Computed values

NiCa₆Sb₂(10-10) surface (P-62m), 21.4 Å slab by r²SCAN => surface energy 0.6 J/m²
L12 Al₃Zr(111) surface, 11.8 Å slab by PBEsol => surface energy 1.2 J/m²
Cs2SnCl4Br2 (I4/mmm), (100) surface, 7.5 Å film by r2SCAN+SOC (remark: doubtful: it includes the strain energy of another functional's geometry) => surface energy 0.1 J/m²
NbTa (R-3m) by PBEsol => formation energy 0.1 eV per atom
Ga₂Fe₃(11-20) surface (R-3m), 6.1 Å slab by PET-OMat-S (machine-learned potential) => surface energy 1.6 J/m²
TiSe2O6 (R3), Sc substituting for Ti, 1 in 4 by HSE06+D3(BJ) => computed widest gap near the Fermi level 3.518 eV, computed gap between filled and empty levels 0.000 eV
Cd₂EuSb₂ (P-3m1) by LDA => magnetic moment 1.4 μB per atom; vs experiment: saturation moment per atom 1.4 μB (trigonal, single crystal, in a saturating field, 2 K, isothermal magnetisation)
CsPS₃ (Immm), Se substituting for S (Se_S) (5-fold site), 1 of 18 replaced by HSE06 => lattice constant a 7.353 Å, lattice constant b 9.387 Å, lattice constant c 9.704 Å, mean distance from the doped site to its nearest neighbour 2.129 Å, change in volume per atom 0.693 %